trigonal Se, (101̄0)-plane biaxial strain: -0.75%; rVV10; atomic volume 26.6 Å³/atom; vs observed: unstrained Se (P3221): volume = 27.10 Å³/atom (diffraction)
Ta₂Nb₂CN in P3̄m1, no. 164; r2SCAN meta-GGA; electrical resistivity at 300 K 18.7 μΩ-cm
wolframite-type MgMoO4 in P2/c; DFT (PBEsol) (remark: doubtful); hole effective mass (harmonic mean over directions) 2.919 m0
KLiCdS2 in I-4m2; DFT (PBEsol) (remark: without LO-TO splitting); ω_max(Γ) 348 cm⁻¹
Lu₂AlSn₃O₆ in C2/m, no. 12, fixed Lu₂ScSn₃O₆ cell; MACE-MPA-0 (machine-learned potential); lowest Γ-point phonon frequency excluding acoustic modes (imaginary reported as negative) 43.43 cm⁻¹
V₂Rh₃ in Immm, no. 71; HSE06 hybrid DFT; bulk modulus B0 263 GPa
BaCu2Al in R-3m; optB86b-vdW; density of states within about 0.2 eV of the Fermi energy 0.527 states/eV per atom; mean magnitude of the group velocity on the Fermi surface 5.634 10⁵ m/s
LaAuSi in P6₃mc, no. 186; AM05; density of states within about 0.2 eV of the Fermi energy 0.527 states/eV per atom